Simulation summary

* lautite (CuAsS), (001) biaxial strain, ε_∥ = +2%, ε_⊥ = 0: revTPSS density of states within about 0.4 eV of the Fermi level 0.103 states/eV per atom
* tetragonal CuMnSb (space group I-4m2, tetragonal), -3% axial strain in the [100] direction: PBEsol density of states within about 0.4 eV of the Fermi level 0.416 states/eV per atom, largest spin moment on one atom 3.815 μB, energy relative to the unstrained cell 5.257 meV/atom, uniaxial stress, positive in tension -2.851 GPa [expt.: unstrained CuMnSb (F-43m): ordered moment 3.4 μB (for Mn, 10 K, time-of-flight neutron powder diffraction refinement)]
* monoclinic ordered MoSe0.75Te1.25 (space group Pm, monoclinic), biaxially strained by -2% in the (001) plane: PBE+D3(BJ) density of states within about 0.4 eV of the Fermi level 0.333 states/eV per atom, energy relative to the unstrained cell 9.174 meV/atom, mean in-plane stress, positive in tension -3.224 GPa
* orthorhombic NbMoS4 (space group Pmma, orthorhombic), P = 2 GPa: LDA (remark: doubtful) density of states within about 0.4 eV of the Fermi level 0.466 states/eV per atom
* orthorhombic Co3NiSi8 (space group Pmmm, orthorhombic), +3% strain along [001], no Poisson relaxation: PW91 density of states within about 0.4 eV of the Fermi level 0.295 states/eV per atom
* HfZr2NbO8 (space group P-4m2): PBEsol (remark: doubtful) density of states within about 0.4 eV of the Fermi level 0.251 states/eV per atom
* tetragonal RuFe2Pd (space group P4/mmm, tetragonal): PBEsol (remark: doubtful) density of states within about 0.4 eV of the Fermi level 1.264 states/eV per atom, largest spin moment on one atom 2.823 μB
* cubic LiCuMn4S8 (space group F-43m, cubic): r2SCAN density of states within about 0.4 eV of the Fermi level 0.391 states/eV per atom, spin polarisation near the Fermi level 69.56 %, largest spin moment on one atom 3.337 μB
* cubic cobalt ferrite (space group Fd-3m, cubic), (001) biaxial strain, ε_∥ = +1.5%, ε_⊥ = 0: PBEsol density of states within about 0.4 eV of the Fermi level 0.830 states/eV per atom, spin polarisation near the Fermi level -92.94 %, largest spin moment on one atom 2.221 μB, energy relative to the unstrained cell 6.053 meV/atom, mean in-plane stress, positive in tension 7.048 GPa
* orthorhombic Re3SnS4Se4 (space group Pmm2, orthorhombic): WC density of states within about 0.4 eV of the Fermi level 0.336 states/eV per atom
* CoNiSi4 (space group I41/amd), +0.8% uniaxial strain along [110]: rSCAN density of states within about 0.4 eV of the Fermi level 0.182 states/eV per atom
* L10 MnNi, P = 6 GPa: PBEsol (remark: doubtful: the run may have ended in a false, metastable or unconverged electronic or spin state) density of states within about 0.4 eV of the Fermi level 0.942 states/eV per atom, largest spin moment on one atom 2.757 μB
* orthorhombic TiRu3O8 (space group Immm, orthorhombic), biaxially strained by +0.8% in the (001) plane: LAK density of states within about 0.4 eV of the Fermi level 0.625 states/eV per atom
* monoclinic Au3Ag4In5 (space group Cm, monoclinic): r2SCAN+rVV10 density of states within about 0.4 eV of the Fermi level 0.277 states/eV per atom
* orthorhombic zinc telluride (space group Cmcm, orthorhombic): PBE density of states within about 0.4 eV of the Fermi level 0.279 states/eV per atom
* trigonal HfTaV4N6 (space group P3m1, trigonal): PBE density of states within about 0.4 eV of the Fermi level 0.724 states/eV per atom
* monoclinic trititanium pentoxide (space group C2/m, monoclinic), (100) biaxial strain, ε_∥ = +1%, ε_⊥ = 0: GFN1-xTB (tight binding) density of states within about 0.4 eV of the Fermi level 0.900 states/eV per atom, energy relative to the unstrained cell 2.749 meV/atom, mean in-plane stress, positive in tension 3.019 GPa
* W3Mo5N8 (space group P-6m2), at 2 GPa: r2SCAN density of states within about 0.4 eV of the Fermi level 0.360 states/eV per atom
* tetragonal Ba2Cu3O4Cl2 (space group I4/mmm, tetragonal), [001]–[100] shear strain: +2.25%: PBE density of states within about 0.4 eV of the Fermi level 0.286 states/eV per atom
* monoclinic ordered ZrSnS0.5Se3.5 (space group Cm, monoclinic), biaxially strained by -4.5% in the (100) plane: optB88-vdW density of states within about 0.4 eV of the Fermi level 0.217 states/eV per atom
* triclinic ordered Ta0.5Nb0.5WS4 (space group P1, triclinic), biaxially strained by -3% in the (100) plane: GFN1-xTB (tight binding) (remark: doubtful: the average over energy may be far from the value at the Fermi level itself, and can even change the other way) density of states within about 0.4 eV of the Fermi level 0.567 states/eV per atom
* orthorhombic W2MoReS8 (space group Pmm2, orthorhombic), biaxially strained by +1.5% in the (010) plane: PBE+D3(BJ) density of states within about 0.4 eV of the Fermi level 0.240 states/eV per atom
* cubic CsW2N6 (space group Fd-3m, cubic), P = 7.5 GPa: PW91 density of states within about 0.4 eV of the Fermi level 0.944 states/eV per atom
* tetragonal CoNiAl4 (space group P4/nmm, tetragonal): r2SCAN density of states within about 0.4 eV of the Fermi level 0.538 states/eV per atom
* rhombohedral ordered Si3.5Ge0.5C3 (space group R3m, rhombohedral): LDA density of states within about 0.4 eV of the Fermi level 0.132 states/eV per atom
* NbW2MoSe8 (space group Pmm2): GFN1-xTB (tight binding) (remark: doubtful: the average over energy may be far from the value at the Fermi level itself, and can even change the other way) density of states within about 0.4 eV of the Fermi level 0.300 states/eV per atom
* Sn3As4 (space group P63/m): rev-vdW-DF2 density of states within about 0.4 eV of the Fermi level 0.314 states/eV per atom
* GaAlNAs (space group Cm), Cm order with 50% unlike pairs: PBE density of states within about 0.4 eV of the Fermi level 0.057 states/eV per atom
* trigonal ordered CoNi3Si1.5Ge0.5 (space group P3m1, trigonal): PBEsol density of states within about 0.4 eV of the Fermi level 0.631 states/eV per atom
* Te2SO9 (space group Cmmm): RPBE (remark: doubtful) density of states within about 0.4 eV of the Fermi level 0.275 states/eV per atom
* GeGa2Sb2Te7 (space group P3m1): rVV10 density of states within about 0.4 eV of the Fermi level 0.438 states/eV per atom
* hexagonal Ca3FeN3 (space group P63/m, hexagonal), biaxially strained by +0.5% in the (0001) plane: AM05 density of states within about 0.4 eV of the Fermi level 0.329 states/eV per atom, largest spin moment on one atom 1.729 μB